At the DFT-PBEsol level, TaNbN2 [P-6] shows an a-axis length of 5.186 Å, a unit-cell parameter c of 5.792 Å, a crystallographic density Dx of 11.14 g/cm³ and a ⟨dNN⟩ of 2.071 Å.

According to DFT-PBE, Zr2TiVC4 [Pmmm] (+2% uniaxial strain along [100]) has an a-axis length of 3.257 Å, a b lattice parameter of 4.465 Å, a unit-cell parameter c of 6.360 Å, a crystallographic density Dx of 5.912 g/cm³, a ⟨dNN⟩ of 2.233 Å and a distance from carbon to the closest atom in its first coordination shell of 2.232 Å.

According to DFT-PBEsol, CdHg2Te3 [Imm2] (-1% biaxial strain in the (010) plane) has an a-axis length of 4.565 Å, a b lattice parameter of 13.94 Å, a unit-cell parameter c of 6.433 Å, a crystallographic density Dx of 7.271 g/cm³, a ⟨dNN⟩ of 2.806 Å and a distance from tellurium to the closest atom in its first coordination shell of 2.801 Å.

According to DFT-PBE, β-Y2Si2O7 [C2/m] (+0.8% biaxial strain in the (100) plane) has an a-axis length of 6.879 Å, a b lattice parameter of 9.136 Å, a unit-cell parameter c of 4.820 Å, a crystallographic density Dx of 3.884 g/cm³, a ⟨dNN⟩ of 1.760 Å and a distance from yttrium to the closest atom in its first coordination shell of 2.262 Å. Experiment gives Y2Si2O7 (C2/m) a = 6.875, b = 8.97, c = 4.721 Å (powder diffraction, on the paper's own axes). Experiment gives unstrained Y2Si2O7 (β, C2/m) a density of 4.02 g/cm³ (theoretical (X-ray) density).

At the DFT-r2SCAN level, W2GeSi3 [Pm] (+1.5% uniaxial strain along [001]) shows an a-axis length of 4.552 Å, a b lattice parameter of 4.578 Å, a unit-cell parameter c of 8.053 Å, a crystallographic density Dx of 10.38 g/cm³, a ⟨dNN⟩ of 2.601 Å and a distance from silicon to the closest atom in its first coordination shell of 2.565 Å.

According to DFT-r2SCAN, Fe3NiB2 [Cmcm] has an a-axis length of 7.109 Å, a b lattice parameter of 7.265 Å, a unit-cell parameter c of 4.186 Å, a crystallographic density Dx of 7.615 g/cm³, a ⟨dNN⟩ of 2.137 Å and a distance from iron to the closest atom in its first coordination shell of 2.167 Å.

At the DFT-PBE level, Pb2HfTiO6 [P4mm] shows an a-axis length of 5.678 Å, a unit-cell parameter c of 4.353 Å, a crystallographic density Dx of 8.716 g/cm³ and a ⟨dNN⟩ of 2.051 Å.

According to DFT-PBE, InGa2Bi3 [I-4m2] (+1% biaxial strain in the (001) plane) has an a-axis length of 4.698 Å, a unit-cell parameter c of 19.59 Å, a crystallographic density Dx of 6.766 g/cm³, a ⟨dNN⟩ of 2.841 Å, a distance from indium to the closest atom in its first coordination shell of 2.944 Å and a longest In bond length in the first coordination shell of 2.944 Å.

At the DFT-r2SCAN level, WMoAl10 [P312] (at 12 GPa) shows an a-axis length of 4.740 Å, a unit-cell parameter c of 8.630 Å, a crystallographic density Dx of 5.435 g/cm³, a ⟨dNN⟩ of 2.671 Å, a distance from tungsten to the closest atom in its first coordination shell of 2.674 Å and a longest W bond length in the first coordination shell of 2.737 Å.

At the DFT-PBEsol level, InAl7N8 [P4/mmm] (+3% biaxial strain in the (001) plane) shows an a-axis length of 3.030 Å, a unit-cell parameter c of 16.20 Å, a crystallographic density Dx of 4.642 g/cm³, a ⟨dNN⟩ of 1.973 Å, a distance from indium to the closest atom in its first coordination shell of 2.142 Å and a longest In bond length in the first coordination shell of 2.266 Å.

According to DFT-PBEsol, NbP [I41md] (+1% biaxial strain in the (001) plane) has an a-axis length of 3.352 Å, a unit-cell parameter c of 11.17 Å, a crystallographic density Dx of 6.554 g/cm³, a ⟨dNN⟩ of 2.522 Å, a distance from phosphorus to the closest atom in its first coordination shell of 2.522 Å and a longest P bond length in the first coordination shell of 2.538 Å. As measured, unstrained NbP (tetragonal, I41md) has a density of 6.5 g/cm³ (298 K). As measured, unstrained NbP (β, NbAs type, I41md) has a = 3.334, c = 11.378 Å.

According to DFT-PBEsol, HfZrCrN3 [P3m1] (-0.75% uniaxial strain along [1-100]) has an a-axis length of 3.134 Å, a unit-cell parameter c of 7.326 Å, a crystallographic density Dx of 9.647 g/cm³, a ⟨dNN⟩ of 2.148 Å, a distance from hafnium to the closest atom in its first coordination shell of 2.185 Å and a longest Hf bond length in the first coordination shell of 2.232 Å.

According to DFT-PBEsol, MnVNP [Cc] has an a-axis length of 6.501 Å, a b lattice parameter of 10.11 Å, a unit-cell parameter c of 5.248 Å, a crystallographic density Dx of 5.808 g/cm³, a ⟨dNN⟩ of 1.989 Å and a ∠(a, c) of the conventional cell of 90.67 degrees.

According to DFT-r2SCAN, AsB3O6 [C2] (+2% uniaxial strain along [001]) has an a-axis length of 6.961 Å, a b lattice parameter of 5.084 Å, a unit-cell parameter c of 6.405 Å, a crystallographic density Dx of 3.092 g/cm³, a ⟨dNN⟩ of 1.410 Å and a distance from arsenic to the closest atom in its first coordination shell of 1.768 Å.

At the PBE+D3(BJ) level, InTaCl8 [P2] (+0.75% biaxial strain in the (010) plane) shows an a-axis length of 5.951 Å, a b lattice parameter of 7.777 Å, a unit-cell parameter c of 6.136 Å, a crystallographic density Dx of 3.428 g/cm³, a ⟨dNN⟩ of 2.345 Å and a distance from tantalum to the closest atom in its first coordination shell of 2.263 Å.

At the r2SCAN+rVV10 level, Ge4SSe2Te [Pm] (Pm order with 44% unlike pairs) shows an a-axis length of 4.561 Å, a b lattice parameter of 3.847 Å, a unit-cell parameter c of 11.05 Å, a crystallographic density Dx of 5.210 g/cm³ and a ⟨dNN⟩ of 2.525 Å.

At the DFT-PBEsol level, Ge2Si2C [R3m] (-2% biaxial strain in the (0001) plane) shows an a-axis length of 3.525 Å, a unit-cell parameter c of 45.80 Å, a crystallographic density Dx of 4.315 g/cm³, a ⟨dNN⟩ of 2.104 Å, a distance from silicon to the closest atom in its first coordination shell of 1.898 Å and a longest Si bond length in the first coordination shell of 2.339 Å.

At the DFT-PBEsol level, VMo3C2 [Pc] shows an a-axis length of 4.651 Å, a b lattice parameter of 5.946 Å, a unit-cell parameter c of 5.131 Å, a crystallographic density Dx of 8.492 g/cm³, a ⟨dNN⟩ of 2.050 Å and a ∠(a, c) of the conventional cell of 90.46 degrees.

At the DFT-r2SCAN level, chalcopyrite CdGeAs2 (+1.5% biaxial strain in the (001) plane) shows an a-axis length of 6.074 Å, a unit-cell parameter c of 11.10 Å, a crystallographic density Dx of 5.429 g/cm³, a ⟨dNN⟩ of 2.508 Å, a distance from arsenic to the closest atom in its first coordination shell of 2.454 Å and a longest As bond length in the first coordination shell of 2.669 Å. Experimentally, unstrained CdGeAs2 (I-42d) has a = 5.943 Å. Experimentally, unstrained CdGeAs2 (chalcopyrite, I-42d) has a density of 5.6 g/cm³ (pycnometric).

At the DFT-PBEsol level, ZrTiO4 [I-4m2] (+1% biaxial strain in the (001) plane) shows an a-axis length of 3.926 Å, a unit-cell parameter c of 10.01 Å, a crystallographic density Dx of 4.370 g/cm³, a ⟨dNN⟩ of 1.983 Å, a distance from titanium to the closest atom in its first coordination shell of 1.957 Å and a longest Ti bond length in the first coordination shell of 1.993 Å. Experimentally, unstrained ZrTiO4 (orthorhombic, Pbcn) has a density of 5.15 g/cm³ (theoretical density from unit cell).

According to DFT-PBE, In3AlO6 [R3] has an a-axis length of 5.387 Å, a unit-cell parameter c of 14.24 Å, a crystallographic density Dx of 6.504 g/cm³ and a ⟨dNN⟩ of 2.014 Å.

At the DFT-r2SCAN level, WMo [Ama2] (+1.6% biaxial strain in the (010) plane) shows an a-axis length of 5.142 Å, a b lattice parameter of 7.027 Å, a unit-cell parameter c of 7.243 Å, a crystallographic density Dx of 14.20 g/cm³, a ⟨dNN⟩ of 2.598 Å and a distance from tungsten to the closest atom in its first coordination shell of 2.520 Å.

At the r2SCAN+D3(BJ) level, Mo3ReS4Te4 [Pm] (+0.8% biaxial strain in the (001) plane) shows an a-axis length of 5.997 Å, a b lattice parameter of 3.313 Å, a unit-cell parameter c of 13.00 Å, a crystallographic density Dx of 7.164 g/cm³, a ⟨dNN⟩ of 2.523 Å and a distance from rhenium to the closest atom in its first coordination shell of 2.430 Å.

At the rev-vdW-DF2 level, hexagonal BN (-1.5% uniaxial strain along [1-100]) shows an a-axis length of 2.486 Å, a unit-cell parameter c of 6.580 Å, a crystallographic density Dx of 2.320 g/cm³, a ⟨dNN⟩ of 1.434 Å, a distance from boron to the closest atom in its first coordination shell of 1.434 Å and a longest B bond length in the first coordination shell of 1.446 Å. Experiment gives unstrained BN (graphite-like, P63/mmc) a density of 2.25 g/cm³ (crystal specific gravity). Experiment gives unstrained BN (hexagonal, P63/mmc) a = 2.51, c = 6.69 Å (293 K).

According to DFT-PBE, Ga5AlP6 [P3m1] (-0.5% uniaxial strain along [1-100]) has an a-axis length of 3.868 Å, a unit-cell parameter c of 19.19 Å, a crystallographic density Dx of 3.737 g/cm³, a ⟨dNN⟩ of 2.376 Å, a distance from phosphorus to the closest atom in its first coordination shell of 2.373 Å and a longest P bond length in the first coordination shell of 2.393 Å.

At the DFT-r2SCAN level, TiV2 [Fd-3m] (+0.75% uniaxial strain along [111]) shows an a-axis length of 7.091 Å, a crystallographic density Dx of 5.580 g/cm³, a ⟨dNN⟩ of 2.644 Å, a distance from titanium to the closest atom in its first coordination shell of 2.929 Å, a longest Ti bond length in the first coordination shell of 3.101 Å and a mean strain normal to the load axis of -0.422 %.

According to DFT-PBEsol, ZrNF [F-43m] has an a-axis length of 5.133 Å, a crystallographic density Dx of 6.101 g/cm³ and a ⟨dNN⟩ of 2.223 Å.

According to DFT-PBE, KLaHf2O6 [Fm-3m] has an a-axis length of 8.281 Å, a crystallographic density Dx of 7.380 g/cm³ and a ⟨dNN⟩ of 2.242 Å.

At the DFT-r2SCAN level, Ti2PtPdSi4 [Pm] (at 10 GPa) shows an a-axis length of 4.670 Å, a b lattice parameter of 3.707 Å, a unit-cell parameter c of 6.417 Å, a crystallographic density Dx of 7.616 g/cm³, a ⟨dNN⟩ of 2.397 Å and a distance from palladium to the closest atom in its first coordination shell of 2.388 Å.

According to DFT-PBEsol, AlBN2 [P3m1] (+1.2% uniaxial strain along [0001]) has an a-axis length of 2.845 Å, a unit-cell parameter c of 4.725 Å, a crystallographic density Dx of 3.299 g/cm³, a ⟨dNN⟩ of 1.647 Å, a distance from boron to the closest atom in its first coordination shell of 1.528 Å and a longest B bond length in the first coordination shell of 1.528 Å.

At the DFT-PBEsol level, Sr5Bi3 [P63/mcm] shows an a-axis length of 9.641 Å, a unit-cell parameter c of 7.409 Å, a crystallographic density Dx of 5.931 g/cm³, a ⟨dNN⟩ of 3.360 Å, a distance from strontium to the closest atom in its first coordination shell of 3.312 Å and a longest Sr bond length in the first coordination shell of 4.101 Å. As measured, it has a = 9.63, c = 7.63 Å (Mn5Si3 type, X-ray diffraction) and a density of 5.77 g/cm³ (Mn5Si3 type, X-ray diffraction).

At the DFT-PBE level, Mg5Se2Te3 [C2/m] shows an a-axis length of 12.91 Å, a b lattice parameter of 5.809 Å, a unit-cell parameter c of 9.148 Å, a crystallographic density Dx of 4.516 g/cm³, a ⟨dNN⟩ of 2.798 Å and a ∠(a, c) of the conventional cell of 134.8 degrees.